With DFT-r2SCAN, we obtain for Th3Cd5 (Cmcm) (on the lattice of Th3Tl5) a calculated band gap of 0.00 eV.
Calculations on Ga3SbAs2 (P3m1) with PBE0 yield a calculated band gap of 1.20 eV.
With DFT-PBE, we obtain for Ti2SiGe (C2/m) (+2.4% biaxial strain in the (001) plane) a calculated band gap of 0.00 eV.
With PW91, we obtain for rutile molybdenum dioxide (-3% uniaxial strain along [110]) a calculated band gap of 0.00 eV.
Calculations on NiPtIr2Si4 (Pm) (-1% biaxial strain in the (001) plane) with DFT-PBEsol yield a calculated band gap of 0.00 eV.
With DFT-r2SCAN, we obtain for GaInP2 (P-4m2) (on the lattice of InGaAs2) a calculated band gap of 0.71 eV. When unstrained Ga0.5In0.5P (alloy, F-43m) is measured, the band gap is 1.9 eV (298 K, direct, random alloy (disordered Ga/In)).
Calculations on LaLuO3 (P3m1) with GW (G0W0 from PBE) (remark: doubtful: the result may have an error that comes from the set-up or the analysis) yield a calculated band gap of 4.68 eV. In the lab, LaLuO3 (Pnma) shows an optical gap of 5.6 eV (at an unstated temperature, on a single crystal).
With DFT-PBE, we obtain for WIrO4 (Pmmm) (-0.5% uniaxial strain along [100]) a calculated band gap of 0.00 eV.